Sc<sub>2</sub>Co<sub>4</sub>SnGe (space group #123) | PBEsol | volume per atom: 13.5 A^3/atom
FeAl<sub>2</sub>Ge (space group #38) | r2SCAN | volume per atom: 15.4 A^3/atom
Ba<sub>2</sub>Cu<sub>2</sub>Se<sub>3</sub> (space group #55) | r2SCAN | volume per atom: 26.2 A^3/atom
BiI<sub>2</sub>F (space group #164) | r²SCAN+rVV10 | volume per atom: 29.1 A^3/atom
Gd2NiO4 (space group I4/mmm) | r²SCAN+U | volume per atom: 12.3 A^3/atom
K2VO(SeO4)2 (space group Cc) | r2SCAN | volume per atom: 15.7 A^3/atom
FrDy<sub>2</sub>AlO<sub>5</sub> (space group #167) | r2SCAN | volume per atom: 15.2 A^3/atom
Sr<sub>2</sub>Mo<sub>2</sub>N<sub>5</sub> (space group #25) | r2SCAN | volume per atom: 15.4 A^3/atom
BaSn<sub>2</sub>O<sub>5</sub> (space group #2), no spin | r2SCAN | volume per atom: 14.6 A^3/atom
Zn<sub>2</sub>GeO<sub>3</sub> (space group #14) | r2SCAN | volume per atom: 13.4 A^3/atom
NbO2F (space group R3) | r2SCAN | volume per atom: 18.4 A^3/atom
Cd<sub>4</sub>Ta<sub>2</sub>O<sub>9</sub> (space group #165) | r2SCAN | volume per atom: 13.0 A^3/atom
Ti11B18C2 (space group R-3m) | r2SCAN | volume per atom: 8.7 A^3/atom
SrMo<sub>2</sub>Tc<sub>2</sub>O<sub>8</sub> (space group #1), no spin | r2SCAN | volume per atom: 13.6 A^3/atom
W<sub>2</sub>B (space group #70) | r2SCAN | volume per atom: 12.3 A^3/atom [experiment: W2B (I4/mcm): volume = 12.26 Å³/atom (diffraction)]
CoHfO3 (space group Pnma) | r²SCAN+U | volume per atom: 11.5 A^3/atom
orthorhombic SnWO<sub>4</sub> | r²SCAN+rVV10 | volume per atom: 13.5 A^3/atom [experiment: volume = 13.65 Å³/atom (diffraction)]
Co<sub>2</sub>CrGe (space group #194) | r2SCAN | volume per atom: 12.5 A^3/atom
rhombohedral AsI<sub>3</sub> (space group #148) | r2SCAN | volume per atom: 42.7 A^3/atom [experiment: volume = 40.19 Å³/atom (diffraction)]
Be<sub>2</sub>SiO<sub>4</sub> (space group #122) | r2SCAN | volume per atom: 8.1 A^3/atom [experiment: Be2SiO4 (R-3): volume = 8.75 Å³/atom (298 K, diffraction)]
Y<sub>2</sub>Co<sub>2</sub>Se<sub>5</sub> (space group #8) | r²SCAN+rVV10 | volume per atom: 25.0 A^3/atom
RuV2O5 (space group C2/c) | r²SCAN+U | volume per atom: 10.4 A^3/atom
Sr3Nb2CS4 (space group P2/m) | r2SCAN | volume per atom: 22.7 A^3/atom
Mn<sub>2</sub>VF<sub>6</sub> (space group #136) | r²SCAN+U | volume per atom: 13.0 A^3/atom
MgAl<sub>2</sub>O<sub>4</sub> (space group #74), no spin | HSE06 | volume per atom: 9.2 A^3/atom [experiment: MgAl2O4 (Fd-3m): volume = 9.42 Å³/atom (diffraction)]
W<sub>3</sub>Re<sub>5</sub>C<sub>8</sub> (space group #187) | r2SCAN | volume per atom: 10.1 A^3/atom
Zr<sub>2</sub>SiSe<sub>6</sub> (space group #164) | r²SCAN+rVV10 | volume per atom: 24.7 A^3/atom
zinc-blende MnSe (space group #216) | r²SCAN+rVV10 | volume per atom: 24.5 A^3/atom [experiment: volume = 24.64 Å³/atom (diffraction)]
Li<sub>2</sub>MoP<sub>5</sub>O<sub>15</sub> (space group #11) | r²SCAN+U+rVV10 | volume per atom: 12.7 A^3/atom
BaSnNbN3 (space group P21/c) | r2SCAN | volume per atom: 19.0 A^3/atom
Fe<sub>2</sub>Al<sub>5</sub>Ge<sub>3</sub> (space group #166) | r2SCAN | volume per atom: 17.1 A^3/atom
Pd<sub>5</sub>Hg<sub>8</sub>Te<sub>2</sub> (space group #115) | r²SCAN+rVV10 | volume per atom: 22.1 A^3/atom